At the DFT (LDA) level, RuCoNi2 (space group F-43m, no. 216) shows a DOS within ~0.2 eV of E_F of 1.970 states/eV per atom, an average Fermi velocity of 1.429 10⁵ m/s, a DOS spin polarization near E_F of 1.52 % and a maximum spin magnetic moment on a single atom of 1.566 μB.
According to DFT-PBEsol, sinoite (disilicon dinitride oxide) (-2% biaxial strain in the (001) plane) has a cell volume per atom of 11.6 Å3/atom. As measured, unstrained Si2N2O (Cmc21) has a volume of 11.81 Å³/atom (diffraction).
At the PET-OMat-S (machine-learned potential) level, In3Al2As3Bi2 (space group R3m) shows a lowest ω_opt(Γ) (< 0 if imaginary) of 22.93 cm-1.
At the DFT-PBEsol level, In3Ag5 (space group Pm, no. 6) shows a D_calc of 9.707 g/cm³, a ⟨d_NN⟩ of 2.856 Å, a lattice parameter along the a axis of 7.017 Å, a lattice constant b of 3.057 Å, a c of 7.073 Å and an angle between the a and c axes of the conventional cell of 94.79 °.
At the PBE+U level, Na6CoSi2O8 (space group P-1, no. 2) shows a cell volume per atom of 13.6 Å3/atom.
At the PBEsol+U level, Li2MnF5 (space group C2/c, no. 15) (+1% uniaxial strain along [010]) (remark: not the ground state) shows a magnetization M of 0.50 μB/atom.
At the DFT (LDA) level, Ga4TeSe2S (space group P3m1, no. 156) (-3.6% biaxial strain in the (0001) plane) shows a cell volume per atom of 22.9 Å3/atom.
According to DFT-PBEsol, lithium monoboride (space group P63/mmc, no. 194) (+2.25% shear strain between [0001] and [1-100]) has a ⟨d_NN⟩ of 1.934 Å, a smallest first-neighbour distance of lithium of 2.314 Å and a longest Li bond length in the first coordination shell of 2.314 Å.
At the GW (G0W0@PBE) level, YAlN2 (space group P3m1, no. 156) (on the lattice of InAlN2) shows a calculated energy band gap of 2.62 eV.
According to DFT-r2SCAN, ordered Ni3Ge0.5Si0.5 (space group P4/mmm, no. 123) (+2% uniaxial strain along [001], other dimensions held) (remark: doubtful) has a DOS within ~0.2 eV of E_F of 0.505 states/eV per atom.
At the AM05 level, L12 NiAu3 shows a longitudinal wave velocity of the polycrystalline aggregate of 3.590 km s⁻¹, a speed of sound (shear waves, polycrystal) of 1.372 km s⁻¹ and an elastic-constant Debye temperature T_D of 186.6 K.
According to PW91+U, Hg2Ta2O7 (space group Fd-3m, no. 227) has a CBM effective mass of 0.19 m0.
At the PET-OMat-S+D3(BJ) (machine-learned potential) level, ordered GaP0.5As0.5 (space group Pmn21, no. 31) shows an elastic-constant Debye temperature T_D of 363.6 K.
According to PET-OMat-S (machine-learned potential), RbFeTe2 (space group C2/c, no. 15) (remark: without LO-TO splitting) has a maximum zone-center phonon frequency (no LO-TO splitting) of 242 cm-1.
According to PBEsol0, cubic cadmium(II) selenide (space group F-43m, no. 216) (+2% biaxial strain in the (001) plane) has a calculated energy band gap of 1.72 eV. Measurements on unstrained CdSe (sphalerite, F-43m) find a band gap of 1.7 eV (300 K, direct).
According to DFT-r2SCAN, C15 ZrV2 (space group Fd-3m, no. 227) has a cell volume per atom of 16.5 Å3/atom. When ZrV2 (Fd-3m) is measured, the volume is 17.01 Å³/atom (diffraction).
According to AM05, Co3Pb2S2 (space group R-3m, no. 166) has an E_form of -0.17 eV/atom.
At the SevenNet-0 (machine-learned potential) level, Ag2InN2I (space group I-4m2, no. 119) shows a cell volume per atom of 18.2 Å3/atom.
At the DFT-PBEsol level, Cd4Hg4S7Se (space group Pm) (+1% biaxial strain in the (001) plane) shows a cell volume per atom of 25.8 Å3/atom.
According to rev-vdW-DF2, WVMo2Te8 (space group P3m1) has a D_calc of 7.910 g/cm³, a ⟨d_NN⟩ of 2.725 Å, a lattice parameter along the a axis of 3.546 Å, a c of 27.91 Å and a mean bond length between the V site and its 6 nearest neighbours of 2.695 Å.
According to DFT-r2SCAN, Ca2ScNbO6 (space group P4/mmm, no. 123) has an E_form of -3.29 eV/atom.
At the EAM (force field) level, AlCu (space group P4/mmm, no. 123) (-1.5% uniaxial strain along [110]) (remark: doubtful: it relaxed to a cell whose proportions differ from the given one's by over 8%) shows a total energy per atom referenced to zero strain of 0.947 meV per atom and an applied uniaxial stress (σ > 0 for tension) of -1.580 GPa.
At the PBEsol+D3 level, ordered Cd0.25Mg0.75O (space group P-4m2, no. 115) shows a calculated energy band gap of 1.68 eV.
At the PBE+D3(BJ) level, CuSnO2 (space group P4mm, no. 99) (-1% uniaxial strain along [100]) shows a c of 4.064 Å, a D_calc of 5.914 g/cm³, a ⟨d_NN⟩ of 2.027 Å, a smallest first-neighbour distance of oxygen of 1.944 Å, a longest O bond length in the first coordination shell of 1.967 Å and an average lateral strain of 0.456 %.